r2SCAN run on ZrP [Fm-3m] finished: volume = 18.5 Å³/atom; vs observed: volume = 18.30 Å³/atom (diffraction)
PET-OMAD-S (machine-learned potential) run on MoPt2-type CrNi2 [Immm] finished: volume = 10.5 Å³/atom
PET-OMAD-S+D3(BJ) (machine-learned potential) run on Rb1 S1 Se1 Y1 [R3m] finished: volume = 26.7 Å³/atom
r2SCAN run on C1 Ti1 V1 [P21/m] finished: volume = 11.9 Å³/atom
LDA run on HfTiGe2O8 [I-4], at 8 GPa finished: volume = 9.3 Å³/atom
HSE06 run on Al1 Cd1 N3 Si1 [P21] finished: volume = 11.3 Å³/atom
r2SCAN run on As3 Cu1 Pb2 [Cc] finished: volume = 27.5 Å³/atom
r2SCAN run on In1 Ru1 Sc2 [P4/mmm] finished: volume = 19.3 Å³/atom; vs observed: volume = 19.23 Å³/atom (293 K, diffraction)
PET-OMat-S (machine-learned potential) run on Al4 As1 P2 Sb1 [P-4m2] finished: volume = 23.6 Å³/atom
HISS+SOC run on Al1 In1 [C2/m] (remark: doubtful: it relaxed to a cell whose proportions differ from the given one's by over 8%) finished: volume = 21.4 Å³/atom
r2SCAN+SOC run on MAX-phase V2GaC, uniaxial [11-20] strain of +2.4% finished: volume = 11.9 Å³/atom
HSE06+D3 run on CBrN [Pmmn], at 8 GPa finished: volume = 16.0 Å³/atom
PET-OMat-S (machine-learned potential) run on Cu2 Ga3 La1 [P6/mmm], (10-10) biaxial strain, ε = +1.6% finished: volume = 18.0 Å³/atom
r2SCAN run on alpha-PbO2, uniaxial [100] strain of -1% finished: volume = 13.7 Å³/atom; vs observed: unstrained PbO2 (Pbcn): volume = 13.49 Å³/atom (diffraction)
GAM run on C4 Ta5 Ti3 [Cm] finished: volume = 13.3 Å³/atom
HISS run on Mn2 Sn1 [I4/mmm] (remark: doubtful) finished: volume = 19.2 Å³/atom; vs observed: Mn2 Sn1 (P63/mmc): volume = 15.48 Å³/atom (diffraction)
optB88-vdW run on SrMg7O8 [P3m1] finished: volume = 13.3 Å³/atom
HSE03 run on Pd1 Pt2 Sn1 [P4/mmm] finished: volume = 16.1 Å³/atom
r2SCAN run on RuPd2NiGe2 [P-4m2], +1.5% uniaxial strain along [001] finished: volume = 14.4 Å³/atom
r2SCAN run on Ti5VAl2C4 [P3m1] finished: volume = 12.3 Å³/atom
HSE06 run on blue gold (AuIn2), (110) biaxial strain, ε = +1% finished: volume = 24.0 Å³/atom; vs observed: unstrained AuIn2 (Fm-3m): volume = 22.91 Å³/atom (diffraction)
r2SCAN run on Ti2MoPd [Fm-3m] finished: volume = 15.4 Å³/atom
LDA run on TaHfInC [P-3m1] finished: volume = 15.9 Å³/atom
PBEsol run on MgScCuPt [P4mm] finished: volume = 16.3 Å³/atom